Calculated properties

Calculations on cadmoselite (cadmium(II) selenide) (at a pressure of 0.5 GPa) with DFT (PBE) yield a calculated lowest direct bandgap of 0.672 eV. Measurements on CdSe (P63mc) at ambient pressure find a band gap of 1.7 eV (300 K).
With PW91, we obtain for TiNiSn [F-43m] (on the lattice of HfNiSn) (remark: without LO-TO splitting) a highest phonon wavenumber at q = 0 (without LO–TO splitting) of 203 1/cm. As measured, unstrained TiNiSn (F-43m) has a highest zone-centre phonon of 255 cm⁻¹ (Raman spectroscopy).
Calculations on rhombohedral LuTlSe₂ [R-3m, rhombohedral] (using the ScTlSe₂ cell parameters) with r2SCAN meta-GGA yield a calculated electronic band gap of 1.15 eV.
With HSE06@PBE, we obtain for trigonal ordered In₀.₅Al₀.₅P [P3m1, trigonal] (+0.8% equibiaxial strain in (0001)) a calculated lowest direct bandgap of 2.352 eV. As measured, In0.5Al0.5P (alloy, F-43m) has a smallest direct gap of 2.61 eV (film, 6e+17 carriers per cm³, p-type cladding layer in laser structure, photoreflectance).